Crystal & Symmetry & measured & Method & Volume [Å³/atom] \\
\hline
C16H6Cl2N4 & P21/c & volume = 11.69 Å³/atom (296 K, diffraction) & PET-OMAD-S+D3(BJ) (machine-learned potential) & 11 \\